Computed values

Q: What does HSE give for Pb5SnSe6 [P-3m1] (+2% uniaxial strain along [0001])?
A: The atomic volume is 29.2 Å³/atom.

Task: estimate the mBEEF result for ScHf3C2Se2 [P3m1].
Answer: atomic volume 15.7 Å³/atom

When MoS2 (R3m) is measured, the volume is 17.61 Å³/atom (diffraction).
Q: What does optPBE-vdW give for MoS2 [R-3m]?
A: The atomic volume is 18.6 Å³/atom.

Q: What does r²SCAN give for Si5C [Fmmm]?
A: The atomic volume is 18.0 Å³/atom.

Task: estimate the MACE-MPA-0 (machine-learned potential) result for TiVFeCo [F-43m] (-1.6% biaxial strain in the (001) plane).
Answer: atomic volume 12.4 Å³/atom

Q: What does GGA-PBEsol give for YBi [Pm-3m]?
A: The atomic volume is 28.2 Å³/atom.

Task: estimate the MACE-MPA-0 (machine-learned potential) result for Sc2GeTe [P6_3/mmc].
Answer: atomic volume 23.4 Å³/atom

Q: What does GGA-PBEsol give for Rh3Co2 [Cmmm]?
A: The atomic volume is 12.5 Å³/atom.

When unstrained HgO (Imm2) is measured, the volume is 16.13 Å³/atom (diffraction).
Q: What does vdW-DF-C09 give for cinnabar-type HgO (-1.5% biaxial strain in the (10-10) plane)?
A: The atomic volume is 14.7 Å³/atom.

Task: estimate the HSE result for BiAs3Se6 [P2_1/m] (-1.5% biaxial strain in the (001) plane).
Answer: atomic volume 27.0 Å³/atom

Task: estimate the GGA-PBEsol result for Pt2Au [Fd-3m].
Answer: atomic volume 16.7 Å³/atom

Task: estimate the SevenNet-0 (machine-learned potential) result for CaFeNiSi2 [C2].
Answer: atomic volume 15.3 Å³/atom

Q: What does GAM give for Ga2BN3 [Imm2] (at 10 GPa)?
A: The atomic volume is 9.3 Å³/atom.

Q: What does HSE give for Na2HgSnSe4 [I-42m]?
A: The atomic volume is 25.9 Å³/atom.

Task: estimate the HSEsol result for NbWMo2Rh2 [Imm2].
Answer: atomic volume 15.2 Å³/atom

Experiment gives unstrained Ni3Sn (P63/mmc) a volume of 12.89 Å³/atom (diffraction).
Q: What does r²SCAN give for D019 Ni3Sn (+2% uniaxial strain along [0001])?
A: The atomic volume is 12.7 Å³/atom.

Task: estimate the GGA-PBEsol result for Sr3Ca3Zn2 [P2/m].
Answer: atomic volume 35.5 Å³/atom

Q: What does SevenNet-l3i5 (machine-learned potential) give for Zn3S2Se [P6_3mc] (at 2 GPa)?
A: The atomic volume is 20.8 Å³/atom.

Q: What does GFN1-xTB (tight binding) give for AgCu2Cl4 [P-42m]?
A: The atomic volume is 26.1 Å³/atom.

Task: estimate the r²SCAN+rVV10 result for BaSr2Cd3O6 [C2].
Answer: atomic volume 17.9 Å³/atom

Task: estimate the r²SCAN+D3(BJ) result for NaCuC2 [P4/mmm].
Answer: atomic volume 16.7 Å³/atom

Q: What does GGA-PBEsol give for Fe2AlS2 [I4/mmm]?
A: The atomic volume is 15.2 Å³/atom.

Q: What does DFT-LDA give for BaPt2P [I4_1/amd] (+3% biaxial strain in the (110) plane)?
A: The atomic volume is 25.7 Å³/atom.

Task: estimate the GAM result for Nb4TiC3 [P6_3/mmc] (at 8 GPa).
Answer: atomic volume 12.6 Å³/atom

Q: What does GGA-PBEsol give for Rh5Ni2 [I4/mmm] (at 2 GPa)?
A: The atomic volume is 12.6 Å³/atom.

Q: What does GGA-PBEsol give for NaLiInSbS4 [P2/m]?
A: The atomic volume is 20.3 Å³/atom.

Q: What does r²SCAN give for Nb2V2PdIn [Cmm2]?
A: The atomic volume is 16.4 Å³/atom.

Q: What does rev-vdW-DF2 give for SnClI [Pnma] (-0.5% uniaxial strain along [010])?
A: The atomic volume is 31.1 Å³/atom.

Q: What does HSE give for La5SeP4 [R-3m]?
A: The atomic volume is 27.7 Å³/atom.

Measurements on TaSn2 (Fddd) find a volume of 22.04 Å³/atom (diffraction).
Q: What does MACE-MPA-0 (machine-learned potential) give for TaSn2 [P6_422]?
A: The atomic volume is 20.7 Å³/atom.

Task: estimate the GGA-PBEsol result for IrCo4Rh2 [R3m].
Answer: atomic volume 12.1 Å³/atom

Task: estimate the r²SCAN result for Sc4RhCu2In [R-3m].
Answer: atomic volume 18.3 Å³/atom